Simulation summary

zirconium nickel silicide Zr₇NiSi₈ (Pm), on the lattice of Ti7NiSi8 by GGA-PBEsol -> density of states within about 0.4 eV of the Fermi energy 0.444 states/eV per atom
Nd2FeScO6 (P4/mmm), on the lattice of La2FeScO6 by HSE06 (remark: doubtful) -> maximum site-projected spin moment 2.982 Bohr magnetons
manganese zinc oxide Mn₄ZnO₈ (C2/m), +2.4% biaxial strain in the (001) plane by GGA-PBE -> first-shell O bond distance (max.) 2.197 Å, strain perpendicular to the (001) plane -1.773 %
GaSb (I-4m2), -1.5% uniaxial strain along [110] by GGA-PBEsol -> density of states within about 0.2 eV of the Fermi energy 0.391 states/eV per atom, average vF 12.05 10⁵ m/s, uniaxial stress (tension positive) -1.805 GPa
ψ-Au₃In₂, -1.2% biaxial strain in the (0001) plane by PET-MAD-S 1.6 (machine-learned potential) -> average volume per atom 21 Å³/atom
NaGe2N3 (Cmc21), -2.25% uniaxial strain along [010] by MACE-MPA-0 (machine-learned potential) -> strain energy 3.565 meV per atom, uniaxial stress (tension positive) -4.110 GPa
Cr2WMoN4 (Pmm2), +1.5% biaxial strain in the (001) plane by SevenNet-0 (machine-learned potential) -> average volume per atom 10 Å³/atom
Ga1 O4 Sb1 (P3₁21), on the lattice of GaAsO4 by LDA -> effective mass of electrons 0.34 mₑ
yttrium aluminum indium nitride YAl₃In₂N₆ (P3m1) by GGA-PBEsol -> average volume per atom 11 Å³/atom
cesium sulfide Cs₂S₃ (Cmc2₁) by HSE06@PBE -> calculated energy gap 2.4 eV
Hf1 S4 Se4 Sn3, sheet by HSE06@PBE (remark: doubtful) -> ionisation energy 6.5 eV
silver molybdenum oxide AgMoO₃ (Pm-3m) by GGA-PBE -> calculated energy gap 0.0 eV
Hg5Sn (R32) by optB88-vdW -> density of states within about 0.2 eV of the Fermi energy 0.315 states/eV per atom
ordered TiS₁.₅Se₀.₅, sheet, -1% uniaxial strain along a shortest lattice vector by LDA -> a 3.257 Å, unit-cell parameter b 5.718 Å, mean nearest-neighbour distance 2.383 Å, thickness between the outermost atoms 3.132 Å, shortest bond length from Ti to its first coordination sphere 2.341 Å, first-shell Ti bond distance (max.) 2.575 Å
tin silicide SnSi₁₁ (P-4m2), +3% biaxial strain in the (001) plane, other dimensions held by r²SCAN -> calculated energy gap 0.5 eV
S4 Se2 W3, sheet by HSE06@PBE -> calculated lowest direct bandgap 2.290 eV
BiInSb2Te6 (R3m), at 2 GPa by PBE+D3(BJ) -> a 4.250 Å, c 58.12 Å, mass per unit volume 7.305 g/cc, mean nearest-neighbour distance 2.998 Å, shortest bond length from Bi to its first coordination sphere 3.033 Å, first-shell Bi bond distance (max.) 3.216 Å
cadmium mercury zinc sulfide Cd₂HgZnS₄ (P3m1) by TPSS -> calculated lowest direct bandgap 0.814 eV
ordered Mg₀.₅Zn₀.₅Cl₂, sheet by MS2 -> ionisation energy 8.1 eV
AgCd (Pm-3m) by MS2 -> average volume per atom 18 Å³/atom; vs measured: volume = 18.46 Å³/atom (diffraction)
Cd2 Mg1 S2 Se1 (P3m1), -2.4% biaxial strain in the (11-20) plane by HSE06@PBE -> calculated energy gap 2.0 eV
ytterbium zinc sulfide YbZnS₂ (R-3m), at 4 GPa by GGA-PBE -> volume change -4.790 %
BaSr2Ti3O9 (P-3m1), +0.5% biaxial strain in the (0001) plane by rigid-ion Morse (force field) -> strain energy 0.750 meV per atom, direction-averaged in-plane stress σip (positive for tension) 1.892 GPa
CuGaSSe (Pmm2), +2% biaxial strain in the (001) plane by GGA-PBE -> a 3.935 Å, unit-cell parameter b 3.992 Å, c 5.449 Å, mass per unit volume 4.740 g/cc, mean nearest-neighbour distance 2.366 Å, shortest bond length from S to its first coordination sphere 2.311 Å
Ge1 In4 O8 (C2/m) by LDA -> effective mass of electrons 0.20 mₑ
cubic perovskite CsGeBr₃ by SCAN -> calculated energy gap 0.6 eV
cubic BaZrO3 (Pm-3m), at 6 GPa by rSCAN -> calculated energy gap 3.8 eV; vs measured: BaZrO3 (Pm-3m) at ambient pressure: band gap = 5.1 eV (powder, UV-vis diffuse reflectance)
MnFe₂Co intermetallic (P-6m2) by PET-OMat-S (machine-learned potential) -> Hill shear modulus 127.0 GPa, polycrystalline Young's modulus (Hill) 313.8 GPa, elastic stiffness coefficient c11 367.3 GPa, elastic stiffness coefficient c12 98.32 GPa, elastic stiffness coefficient c13 105.8 GPa, elastic stiffness coefficient c33 426.4 GPa
ScInN2 (I41/amd), at 5 GPa by GGA-PBEsol -> a 4.542 Å, c 9.008 Å, mass per unit volume 6.713 g/cc, mean nearest-neighbour distance 2.211 Å, shortest bond length from N to its first coordination sphere 2.190 Å, first-shell N bond distance (max.) 2.314 Å
silver selenide Ag₃Se₂ (P-42₁m) by PET-OMat-S (machine-learned potential) -> elastic stiffness coefficient c44 8.69 GPa, Voigt-Reuss-Hill Poisson ratio ν_VRH 0.408, isotropic aggregate VP 3.153 km s⁻¹, transverse elastic wave velocity in the polycrystal 1.244 km s⁻¹, ΘD (elastic) 146.1 K
indium aluminum phosphide InAl₂P₃ (I-4m2), on the lattice of InAl2As3 by PET-MAD-S 1.6+D3(BJ) (machine-learned potential) -> bulk modulus K 51 GPa
strontium tungsten oxide Sr₂WO₄ (I4/mmm) by PET-OMat-S (machine-learned potential) -> Hill shear modulus 41.11 GPa, polycrystalline Young's modulus (Hill) 110.4 GPa, elastic stiffness coefficient c11 156.4 GPa, elastic stiffness coefficient c12 103.7 GPa, elastic stiffness coefficient c13 80.07 GPa, elastic stiffness coefficient c33 214.9 GPa